Formula	Space group	Case	measured	Method	Remark	Ionization potential [eV]
I-copper tungsten sulfide	-	2D form, 3-layer	-	LDA	-	5.8
MgZnSn6O8	-	sheet	-	PBEsol	doubtful	5.4
cubic lithium iodide	Fm-3m	(1 1 0) surface plane, film thickness 10.6 Å	LiI (Fm-3m): ionisation energy = 7.3 eV (photoemission threshold)	HSE06@PBE	-	6.4
tetragonal Al2GaP3	I-4m2	(1 0 0) surface plane, film thickness 3.9 Å	-	PBE	-	5.9
SnPbI2Br2	-	2D form	-	rSCAN	-	6.4
monoclinic indium germanate	-	(1 1 0) surface plane, film thickness 5.3 Å	-	HSE06	-	8.7
tetragonal CdMgS2	P4/mmm	(1 1 0) surface plane, film thickness 8.0 Å	-	PBE	-	4.7
monoclinic zinc metastannate	C2/m	(0 0 1) surface plane, film thickness 17.4 Å	-	LDA	-	8.0
rhombohedral ZnMgTe2	R3m	(11-20) surface plane, film thickness 6.6 Å	-	HSE06@PBE	-	5.9
MoWTe4	-	2D form	-	PBE	-	4.8
trigonal SiGe	P3m1	(11-20) surface plane, slab thickness 7.9 Å, H-passivated	-	TPSS	-	4.7
B1 lead(II) sulfide	-	(1 1 0) surface plane, film thickness 8.5 Å	PbS (Fm-3m): ionisation energy = 5 eV (photoemission threshold)	PBE	-	4.7
rhombohedral Sc2CSe	R-3m	(11-20) surface plane, film thickness 3.5 Å	-	PBEsol	-	4.3
VNiSi	F-43m	(110) surface, 7.8 Å film	-	PBE	doubtful: the k-points may have missed a band edge, or a crossing of bands	4.8
AlGa2As3	-	(11-20)-oriented film, approx. thickness: 8 Å, orientation: {110} (parent cubic basis), substitution: Sb for outermost As	-	LDA	-	4.7
TaSiC2	P3m1	(11-20) surface, 6.4 Å film	-	PBEsol	-	4.2
rhombohedral AlGa4N3P2	R3m	(11-20) surface plane, film thickness 5.1 Å	-	LDA	-	5.4
tetragonal Cu2BaS2	-	(1 0 0) surface plane, film thickness 7.7 Å	-	rSCAN	-	3.9
tetragonal Fe2CaPAs	I4mm	(1 0 0) surface plane, film thickness 3.9 Å	-	PBE	doubtful	4.7
Ba2BiTaO6	C2/m	(010) surface, 6.0 Å film	-	PBEsol	-	5.3
hexagonal WSeTe	P63mc	2D form, 3-layer	-	LDA	doubtful	5.8
anti-K2NiF4-type Bi2Ca4O	-	(1 0 0) surface plane, film thickness 9.4 Å	-	r2SCAN	-	3.1
Si3H	-	2D form	-	LDA	-	5.0
monoclinic dicopper tin trisulfide	Cc	(0 1 0) surface plane, film thickness 17.1 Å	Cu2SnS3 (Cc): ionisation energy = 5.18 eV (powder, photoemission yield spectroscopy)	PBE	-	4.9